First-principles data

Calculations on Zr₃MgO (Cmcm, No. 63) with PET-MAD-S 1.6 (machine-learned potential) yield an average volume per atom of 18 A^3/atom.
With r2SCAN+SOC, we obtain for AgGe₂As₃ (Imm2, No. 44) an average volume per atom of 24 A^3/atom.
Calculations on ordered In₁.₅Ga₀.₅S₂Te (Cm, No. 8) (at 1.5 GPa) with PBEsol yield an average volume per atom of 27 A^3/atom.
With PBEsol, we obtain for ordered La₂Zr₁.₅Ti₀.₅BiSb (C2, No. 5) an average volume per atom of 27 A^3/atom.
With MACE-MPA-0 (machine-learned potential), we obtain for CdZn7O8 (P3m1) (+1% biaxial strain in the (11-20) plane) an average volume per atom of 13 A^3/atom.
Calculations on Sn3GeSi8 (Cm) (-2.25% uniaxial strain along [001]) with PBEsol yield an average volume per atom of 25 A^3/atom.
With PBEsol, we obtain for CdHgZnS3 (P3m1) an average volume per atom of 23 A^3/atom.
With PBEsol, we obtain for Co2Ni7 (P-31m) an average volume per atom of 10 A^3/atom.
With LDA, we obtain for Ni₇Ti (P6̄m2, No. 187) an average volume per atom of 10 A^3/atom.
Calculations on Sn₃Ge₂Si (P3m1, No. 156) (+1.5% biaxial strain in the (0001) plane) with PBEsol yield an average volume per atom of 29 A^3/atom.
With SCAN+rVV10, we obtain for fluorite-type In₂Au an average volume per atom of 22 A^3/atom. Measurements on it find a volume of 22.91 Å³/atom (diffraction).
Calculations on Ni₅PdFe₂ (Pbam, No. 55) (-0.5% biaxial strain in the (001) plane) with EAM (force field) yield an average volume per atom of 12 A^3/atom.
Calculations on AlNiRu₂ (Fm3̄m, No. 225) (+1% biaxial strain in the (001) plane) with r2SCAN yield an average volume per atom of 13 A^3/atom.
With PET-OMAD-S+D3(BJ) (machine-learned potential), we obtain for SbSeCl (Pm, No. 6) an average volume per atom of 27 A^3/atom.
Calculations on PoSe2 (C2/m) with HSE06+D3(BJ) yield an average volume per atom of 27 A^3/atom.
With BEEF-vdW, we obtain for Sn₂AlZnBa₃ (Imm2, No. 44) an average volume per atom of 36 A^3/atom.
Calculations on WCr4Mo2 (R-3m) with SG4 yield an average volume per atom of 13 A^3/atom.
With r2SCAN, we obtain for RhIrSc₃Ge (I4/mmm, No. 139) an average volume per atom of 17 A^3/atom.
With SevenNet-l3i5 (machine-learned potential), we obtain for PtAg2CuSn2 (Immm) an average volume per atom of 19 A^3/atom.
With PBEsol, we obtain for Al₄Ni (I4/m, No. 87) (+2.4% biaxial strain in the (001) plane) an average volume per atom of 15 A^3/atom.
Calculations on Sc₄GeSe₃ (P2/c, No. 13) (-3% biaxial strain in the (001) plane) with PBEsol yield an average volume per atom of 19 A^3/atom.
With PBEsol, we obtain for PbBi₂SrO₆ (R3, No. 146) an average volume per atom of 16 A^3/atom.
Calculations on CuSrOF (P4/nmm, No. 129) with vdW-DF3-opt2 yield an average volume per atom of 13 A^3/atom.
Calculations on CsScMnI6 (P312) with PBEsol yield an average volume per atom of 45 A^3/atom.